EuMn2Sb2 (P-3m1): calculated and measured properties

Volume
- measured: 27.71 Å³/atom (diffraction)
- calculated, DFT-r2SCAN: 27.24 Å³/atom
- calculated, r²SCAN+rVV10: 26.69 Å³/atom